[r²SCAN] sulvanite (Cu₃VS₄), (1 0 0) facet: surface formation energy = 0.57 J/m^2
[r²SCAN with spin-orbit coupling in second variation] Fe₂TcGa (I4/mmm, #139): r2SCAN orbital moment on the atom with the largest magnetic moment = 0.061 μB
[r²SCAN] CeMn2Si2C (P4/mmm): bulk elastic modulus = 123 GPa
[the RPA on the spins' coupling (on r²SCAN+U's orbitals)] Mn₂GeI₆ (P3̄1m, #162) (remark: too small to rank the orders): E_AFM − EFM (RPA) = -1 meV per magnetic atom
[r²SCAN] bixbyite Sc₂O₃: mass per unit volume = 3.85 g/cc, energy above the convex hull of competing phases = -898 meV per atom, E_coh per atom = 7.17 eV per atom [measured: density = 3.86 g/cm³ (cubic, 293 K), cohesive energy = 7.03 eV per atom (with the zero-point motion left in, extrapolated to 0 K, from enthalpies of formation and atomisation)]
[AFQMC on cohesion (with the RPA's size correction)] CaMg2N2 (P-3m1): AFQMC atomization energy per atom = 3.888 eV per atom, correlation share of E_coh = 45 %
[r²SCAN] Na₃BiO₄ (P2/c, #13): V/N = 12.9 Å3/atom [measured: volume = 13.08 Å³/atom (diffraction)]
[r²SCAN] Ta₃Fe₈Ga (P3m1, #156): V/N = 13.2 Å3/atom
[the RPA on the bulk modulus (on r²SCAN's orbitals)] Sc₄SiS₂ (Cmmm, #65): B0 (RPA) = 78 GPa
[r²SCAN] Tl-1201 (TlSr₂CuO₅) (P4/mmm, #123): maximum atomic magnetic moment μ_max = 0.08 μB, saturation magnetisation μ_0M_s = 0.01 T, unsigned degree of spin polarisation at EF = 31 %
[r²SCAN] Ga4GeSb2Se (I-42m): mass per unit volume = 5.31 g/cc, energy above the convex hull of competing phases = 27 meV per atom, E_coh per atom = 3.12 eV per atom
[r²SCAN] V₄Mo₃Al (P4/mmm, #123), (1 1 2) facet: surface formation energy = 2.65 J/m^2
[HSE06] MgMnTi₂O₆ (R3, #146): maximum atomic magnetic moment μ_max = 4.16 μB, saturation magnetisation μ_0M_s = 0.00 T, E(lowest non-FM order) − E(FM) = -3 meV per magnetic atom
[r²SCAN] TiNiSi-type MnNiGe: formation energy per atom = -0.32 eV per atom
[r²SCAN+U] Magnéli phase V₄O₇: mass per unit volume = 4.69 g/cc, energy above the convex hull of competing phases = -2 meV per atom
[r²SCAN] Sc₆Ni₂Pd (Immm, #71), (1 1 1) facet, spin-restricted: surface formation energy = 1.45 J/m^2